crystal & symmetry & case & measured & functional & volume [Å^3/atom] \\
\hline
CoSi2 & Cmce & - & CoSi2 (Fm-3m): volume = 12.87 Å³/atom (diffraction) & PET-OMat-S (machine-learned potential) & 12.6 \\
Cd3SeTe2 & Imm2 & - & - & SevenNet-0 (machine-learned potential) & 34.2 \\
CdNiS2 & R3m & - & - & PBE & 20.8 \\
AsPRu & Pmn21 & [001] axis strained uniaxially by -1.5% & - & PBE & 15.8 \\
CdMnSe2 & C2/m & - & - & PET-OMat-S (machine-learned potential) & 22.1 \\
vacancy-ordered double perovskite Cl6Cs2Te & - & +1% (001) biaxial strain & unstrained Cl6Cs2Te (Fm-3m): volume = 31.65 Å³/atom (diffraction) & r²SCAN & 33.2 \\
Ge4S5Se3 & Pm & - & - & PBE+D3(BJ) & 20.5 \\
C2MoTa & R-3m & +1.2% (10-10) biaxial strain & - & PET-OMat-S (machine-learned potential) & 11.0 \\